First-principles data

With PBE+D3(BJ), we obtain for AlBNP (space group P3m1, #156) (at the lattice parameters of GaBNP) a density of states within about 0.2 eV of the Fermi level of 0.212 states/eV per atom.
Calculations on MoVC2 (space group Pmma) (+0.5% biaxial strain in the (010) plane) with PBE yield a lattice constant a of 5.551 Å, a lattice constant b of 2.877 Å, a lattice constant c of 5.027 Å, a density of 7.072 g/cm³, a mean distance to the nearest neighbour of 2.154 Å and a shortest distance from V to its first shell of neighbours of 2.136 Å.
With HSE06, we obtain for Cr2O6RbY (space group P4/mmm, #123) (antiferromagnetic order between adjacent (001) planes) a computed band gap of 0.0 eV.
With PBEsol, we obtain for a nanosheet of GePbSnTe4 (remark: doubtful) a work function of 5.1 eV.
With PBEsol, we obtain for Co2Cu2IrPt (space group P3m1, #156) (+1% [0001] uniaxial strain) a lattice constant a of 2.620 Å, a lattice constant c of 25.26 Å, a density of 13.98 g/cm³, a mean distance to the nearest neighbour of 2.535 Å, a shortest distance from Pt to its first shell of neighbours of 2.620 Å and a longest distance from Pt to its first shell of neighbours of 2.694 Å.
With PBE, we obtain for ordered Hf0.875Zr0.125C (space group C2/m, #12) (under 10 GPa) a density of states within about 0.4 eV of the Fermi level of 0.140 states/eV per atom.
With HSE06@PBE, we obtain for 3R-MoSSe (space group R3m) (+2% uniaxial strain along [11-20]) a computed band gap of 1.1 eV. In the lab, MoSSe (P3m1) shows an optical gap of 1.68 eV (film, 1 layer, photoluminescence).
Calculations on ordered Hg0.5Zn0.5S (space group Cm, #8) with PBEsol yield an electron effective mass of 0.06 m_e.